DFT results

## Ag2InBS4 (I-4, tetragonal)
PBEsol results
calculated electronic band gap: 0.95 eV

## La4Ag5Au (Amm2, orthorhombic)
HISS results
calculated electronic band gap: 0.00 eV

## AlGaO3 (C2/c), +1.6% biaxial strain in the (001) plane, other dimensions held
SOGGA results
calculated electronic band gap: 2.67 eV
measured: AlGaO3 (alloy, R-3c): band gap = 6.45 eV (film, XPS energy-loss onset)

## InGa3Al4P8 (R3m)
HSE06 results
calculated electronic band gap: 1.92 eV